{"compound": "cubic carbon", "space_group": "Fd-3m", "method": "DFT (PBEsol)", "G_VRH [GPa]": 513.2, "Young's modulus (Voigt–Reuss–Hill average) [GPa]": 1105, "c11 [GPa]": 1021, "c12 [GPa]": 142.5, "c44 [GPa]": 569.6, "experiment": "shear modulus = 536 GPa (diamond, treated as isotropic solid), Young's modulus = 1000 GPa (diamond, type IIa), C11 = 1076 GPa (diamond, single crystal, 298 K, adiabatic), C12 = 125 GPa (diamond, single crystal, 298 K, adiabatic), C44 = 577 GPa (diamond, 293 K)"}
{"compound": "orthorhombic titanium trialuminide", "space_group": "Imm2", "method": "DFT (r2SCAN)", "electronic density of states near the Fermi level (within about 0.2 eV) [states/eV per atom]": 0.403, "mean magnitude of the group velocity on the Fermi surface [10⁵ m/s]": 5.569}
{"compound": "rock-salt scandium monosulfide", "space_group": "Fm-3m", "system": "+1.5% (111) biaxial strain", "method": "PET-OMat-S (machine-learned potential)", "E_strained − E_unstrained [meV atom⁻¹]": 2.549, "mean in-plane stress (negative in compression) [GPa]": 1.562}
{"compound": "monoclinic Li2PbO2", "space_group": "C2/c", "method": "DFT (r2SCAN)", "mass density [g/cm^3]": 5.886, "average nearest-neighbor distance [Å]": 1.909, "lattice parameter a [Å]": 7.178, "cell length b [Å]": 8.848, "c-axis length [Å]": 5.684, "β (conventional cell) [degrees]": 127.7}
{"compound": "cubic sodium molybdate", "method": "PET-MAD-S 1.6 (machine-learned potential)", "mean atomic volume [Å³ per atom]": 13, "experiment": "volume = 13.50 Å³/atom (298 K, diffraction)"}
{"compound": "orthorhombic Cu3AsS4", "space_group": "Pmn2_1", "system": "-0.75% (001) biaxial strain", "method": "PET-MAD-S 1.6 (machine-learned potential)", "mean atomic volume [Å³ per atom]": 18, "experiment": "unstrained Cu3AsS4 (Pmn21): volume = 18.37 Å³/atom (diffraction)"}
{"compound": "PbSnF4", "space_group": "C2221", "method": "DFT (PBEsol)", "mean atomic volume [Å³ per atom]": 18}
{"compound": "trigonal ordered Hf0.5Zr0.5Mo2N3", "space_group": "P312", "method": "PET-OMAD-S (machine-learned potential)", "c44 [GPa]": 228.2, "νH": 0.256, "longitudinal sound velocity vl (polycrystalline) [km s⁻¹]": 7.469, "transverse wave speed cT in a polycrystalline solid [km s⁻¹]": 4.277, "Debye temperature from elastic constants [K]": 647.5}
{"compound": "Al2AsP", "space_group": "R3m", "method": "PET-OMAD-S (machine-learned potential)", "G_VRH [GPa]": 38.70, "Young's modulus (Voigt–Reuss–Hill average) [GPa]": 99.20, "c11 [GPa]": 136.1, "c12 [GPa]": 50.92, "c13 [GPa]": 41.28, "c33 [GPa]": 142.4}
{"compound": "cubic ordered Ga0.5Al0.5Sb", "space_group": "F-43m", "method": "rSCAN", "remark": "doubtful: it includes the strain energy of another functional's geometry", "formation energy per atom [eV/atom]": -0.2}
{"compound": "tetragonal MoRu", "space_group": "P4/mmm", "method": "DFT (PBEsol)", "wavenumber of the lowest-lying optical phonon at the Brillouin zone centre (negative if imaginary) [1/cm]": 160.2}
{"compound": "monoclinic Cr3SnO8", "space_group": "C2/m", "method": "DFT (PBEsol)", "electronic density of states near the Fermi level (within about 0.4 eV) [states/eV per atom]": 0.312, "spin polarisation in the vicinity of the Fermi level [%]": 98.75, "largest on-site spin moment [Bohr magnetons]": 2.040}
{"compound": "cubic Ni21In2P6", "space_group": "Fm-3m", "method": "DFT (PBE)", "formation energy per atom [eV/atom]": -0.4}
{"compound": "trigonal HfSSe", "space_group": "P-3m1", "system": "12% unlike-species pairs, P-3m1 ordering", "method": "PBE+D3(BJ)", "formation energy per atom [eV/atom]": -1.5}
{"compound": "monoclinic Pb3Ta2O8", "space_group": "C2", "method": "DFT (PBE)", "conduction-band effective mass [m0]": 0.81}
{"compound": "rock-salt BaSe", "space_group": "Fm-3m", "method": "HSE06@PBE", "calculated energy gap [eV]": 2.8, "experiment": "band gap = 3.42 eV (NaCl type, single crystal, 2 K, indirect, X conduction band to Gamma valence band)"}
{"compound": "rhombohedral CaPbF4", "space_group": "R-3m", "system": "+1% (0001) biaxial strain", "method": "PET-MAD-S 1.6 (machine-learned potential)", "E_strained − E_unstrained [meV atom⁻¹]": 1.085, "mean in-plane stress (negative in compression) [GPa]": 1.119}
{"compound": "hexagonal AlBNP", "space_group": "P-6m2", "method": "HSE06@PBE", "calculated energy gap [eV]": 0.5}
{"compound": "NiAs-type VS", "space_group": "P63/mmc", "method": "MACE-MPA-0 (machine-learned potential)", "formation energy per atom [eV/atom]": -0.9, "experiment": "formation enthalpy = -188 kJ/mol (B8, 298 K)"}
{"compound": "trigonal LaGdO2S", "space_group": "P3m1", "system": "-1.5% uniaxial deformation along [11-20]", "method": "DFT (PBE)", "strain averaged over the two transverse directions [%]": 0.473}
{"compound": "orthorhombic GeTaCSn", "space_group": "Pmm2", "method": "DFT (r2SCAN)", "electronic density of states near the Fermi level (within about 0.2 eV) [states/eV per atom]": 0.453, "mean magnitude of the group velocity on the Fermi surface [10⁵ m/s]": 5.226}
{"compound": "Mn2GaAlGe2", "space_group": "P4mm", "method": "DFT (r2SCAN)", "density of states at the Fermi level [states/eV per atom]": 0.306, "spin polarisation in the vicinity of the Fermi level [%]": 42.96, "largest on-site spin moment [Bohr magnetons]": 2.517}
{"compound": "orthorhombic YPdC2", "space_group": "Amm2", "method": "DFT (PBE)", "formation energy per atom [eV/atom]": -0.2}
{"compound": "Cs2Tl2Br3Cl3", "space_group": "Fmm2", "system": "-0.8% uniaxial strain along [010]", "method": "r2SCAN+D4", "harmonic average of the effective mass of holes over crystal directions [m0]": 0.504}
{"compound": "rhombohedral ordered Sn1.5Ge1.5N4", "space_group": "R-3m", "method": "DFT (PBE)", "c33 [GPa]": 397.9, "c44 [GPa]": 107.1, "νH": 0.221, "estimated Vickers hardness (empirical correlation) [GPa]": 18.37, "longitudinal sound velocity vl (polycrystalline) [km s⁻¹]": 7.060, "transverse wave speed cT in a polycrystalline solid [km s⁻¹]": 4.224}
{"compound": "monoclinic BaPSe3", "space_group": "P2_1/c", "method": "PET-OMat-S (machine-learned potential)", "mean atomic volume [Å³ per atom]": 30, "experiment": "volume = 28.68 Å³/atom (diffraction)"}
{"compound": "trigonal Nb3VC2", "space_group": "P3m1", "system": "[1-100]–[11-20] shear strain: +3%", "method": "MACE-MPA-0 (machine-learned potential)", "E_strained − E_unstrained [meV atom⁻¹]": 4.472, "shear stress σs [GPa]": 3.588}
{"compound": "monoclinic ZrW2TaSi4", "space_group": "Pm", "method": "DFT (PBEsol)", "electronic density of states near the Fermi level (within about 0.2 eV) [states/eV per atom]": 0.622}
{"compound": "Sn3N4", "space_group": "I-43d", "method": "PET-OMat-S (machine-learned potential)", "remark": "without LO-TO splitting", "highest phonon wavenumber at q = 0 (without LO–TO splitting) [1/cm]": 681}
{"compound": "trigonal Cd6S3SeTe2", "space_group": "P3m1", "system": "+4.5% (0001) biaxial strain, out-of-plane dimension fixed", "method": "PET-MAD-S 1.6 (machine-learned potential)", "E_strained − E_unstrained [meV atom⁻¹]": 35.52, "mean in-plane stress (negative in compression) [GPa]": 3.921}
{"compound": "orthorhombic FeCoNi2", "space_group": "Pmm2", "system": "+0.5% uniaxial deformation along [001]", "method": "MACE-MPA-0 (machine-learned potential)", "E_strained − E_unstrained [meV atom⁻¹]": 0.188, "σ (uniaxial, tension positive) [GPa]": 1.068}
{"compound": "tetragonal KMgSb", "space_group": "P4/nmm", "system": "-4.5% (110) biaxial strain", "method": "DFT (LDA)", "conduction-band effective mass [m0]": 0.27}